DFT results

[PET-MAD-S 1.6+D3(BJ) (machine-learned potential)] Ca3BiTaO7 (I4mm), at p = 0.5 GPa: volume = 15.7 Å³ per atom
[SevenNet-l3i5 (machine-learned potential)] Al3As2Sb (Imm2), -1% equibiaxial strain in (001): volume = 25.8 Å³ per atom
[DFT-PBE] hcp Sc: volume = 24.6 Å³ per atom; vs lab value: volume 25.00 Å³/atom (diffraction)
[DFT-r2SCAN] Tl3Al (P-6m2): volume = 27.3 Å³ per atom